Crystal; Space group; Case; Theory; V/N [A^3/atom]; expt.
NbHf2TiSi4; Pmmm, No. 47; -; DFT (PBEsol); 15.9; -
In2Ca3Sb4; Pnnm, No. 58; -; SevenNet-0 (machine-learned potential); 31.3; -
fluorite-type magnesium difluoride; -; -; PBEsol+D3(BJ); 10.0; MgF2 (P42/mnm): volume = 10.73 Å³/atom (diffraction)
In2Cu3Ni3; R3m, No. 160; at 3 GPa; r2SCAN meta-GGA; 13.0; -
CdTe; P63/mmc; -; DFT (PBE); 29.1; CdTe (F-43m): volume = 34.01 Å³/atom (diffraction)
ZnMgO2; P3m1, No. 156; ordered, space group P3m1, 17% unlike pairs; DFT (PBE); 12.3; -
Nb2Ti2CN3; Cmmm; -2.25% uniaxial strain along [001]; DFT (PBE); 10.4; -
ThAg2N2; P-3, No. 147; at 6 GPa; r2SCAN meta-GGA; 15.1; -
SnSi4C5; P3m1, No. 156; +1% [0001] uniaxial strain; GFN1-xTB (tight binding); 11.7; -
ZnAg2SiSe4; I-4, No. 82; -; r2SCAN meta-GGA; 24.1; -
Al3Ag2La; P6/mmm, No. 191; -; MACE-MPA-0 (machine-learned potential); 20.0; -
AlGa2SbAs2; Cm, No. 8; biaxial ε∥ = -1%, (001) plane; DFT-LDA; 23.7; -
InSb (indium monoantimonide); -; +1% [110] uniaxial strain; WC; 34.4; unstrained InSb (F-43m): volume = 33.85 Å³/atom (diffraction)
AlGa6P3As4; R3m, No. 160; -; DFT (PBEsol); 21.6; -
Pt4GePb; P-6m2, No. 187; -; r2SCAN meta-GGA; 16.9; -
Si5C3Ge2; I-4m2, No. 119; -; DFT (PBE); 14.2; -